We ran rev-vdW-DF2 on FeB-type PtY and found that its a-axis lattice constant is 7.002 Å, its cell length b is 4.502 Å and its lattice parameter c is 5.548 Å.
When bismuth zinc oxyborate (Bi₂ZnB₂O₇) [Pba2, #32] is calculated with LAK, the a-axis lattice constant is 10.951 Å, the cell length b is 11.140 Å and the lattice parameter c is 4.947 Å. In the lab, Bi2ZnB2O7 (Pba2) shows a = 10.823, b = 11.016, c = 4.884 Å (293 K, diffraction, on the paper's own axes).
When cubic potassium niobium oxide is calculated with r2SCAN+D3, the a-axis lattice constant is 3.986 Å. Experimentally, KNbO3 (Pm-3m) has a = 4.021 Å (cubic perovskite).
When Au₂Ti [I4/mmm, #139] is calculated with AM05, the a-axis lattice constant is 3.408 Å and the lattice parameter c is 8.453 Å. In experiments on it, a = 3.419 Å.
When 2H-MoSe2 [P63/mmc] is calculated with LDA, the a-axis lattice constant is 3.248 Å and the lattice parameter c is 12.741 Å. Experiment gives MoSe2 (P63/mmc) a = 3.288 Å (2H).
When wittichenite (Cu₃BiS₃) is calculated with PBE+D3 (remark: it relaxed far from the starting structure), the a-axis lattice constant is 6.271 Å, the cell length b is 7.466 Å and the lattice parameter c is 10.482 Å. Experiment gives Cu3BiS3 (P212121) a = 6.706 Å (300 K, powder XRD, on the paper's own axes).
We ran HSE06 on Ba3Zr2S7 [P42/mnm] and found that its a-axis lattice constant is 7.114 Å and its lattice parameter c is 25.336 Å. As measured, it has a = 7.071, c = 25.418 Å (n=2 Ruddlesden-Popper, tetragonal, single crystal, 100 K, single-crystal X-ray diffraction).
We ran r2SCAN+rVV10 on pyrite-type zinc disulfide and found that its a-axis lattice constant is 5.923 Å. When ZnS2 (Pa-3) is measured, a = 5.954 Å (pyrite, synthesized under high pressure).
When 3R-zirconium dichloride [R3m, #160] is calculated with SCAN, the a-axis lattice constant is 3.398 Å and the lattice parameter c is 19.883 Å. As measured, ZrCl2 (R3m) has a = 3.38 Å (3-layer polytype).
We ran LAK on ordered In₀.₅Al₀.₅P [I4̄2d, #122] and found that its a-axis lattice constant is 5.740 Å and its lattice parameter c is 11.401 Å.
We ran PBE+D3 on famatinite-type Cu₃SbSe₄ and found that its a-axis lattice constant is 5.646 Å and its lattice parameter c is 11.216 Å. As measured, Cu3SbSe4 (I-42m) has a = 5.654, c = 11.256 Å (298 K).
We ran vdW-DF3-opt2 on Tl3AsS4 [Pnma] and found that its a-axis lattice constant is 8.888 Å, its cell length b is 10.805 Å and its lattice parameter c is 9.118 Å. In experiments on it, a = 8.894, b = 10.855, c = 9.079 Å (diffraction, on the paper's own axes).
When AgAlTe2 [I-42d] is calculated with LAK, the a-axis lattice constant is 6.528 Å and the lattice parameter c is 12.220 Å. As measured, it has a = 6.309, c = 11.85 Å (chalcopyrite, 298 K).
When zircon-type neodymium vanadate is calculated with rev-vdW-DF2, the a-axis lattice constant is 7.367 Å and the lattice parameter c is 6.445 Å. When NdVO4 (I41/amd) is measured, a = 7.31, c = 6.42 Å (ZrSiO4 type).
When antifluorite Na2S [Fm-3m] is calculated with r2SCAN, the a-axis lattice constant is 6.509 Å. In experiments on it, a = 6.539 Å (antifluorite).
We ran BLYP on hcp Tm [P63/mmc] and found that its a-axis lattice constant is 3.595 Å and its lattice parameter c is 5.562 Å. Experimentally, Tm (P63/mmc) has a = 3.538, c = 5.558 Å (hcp).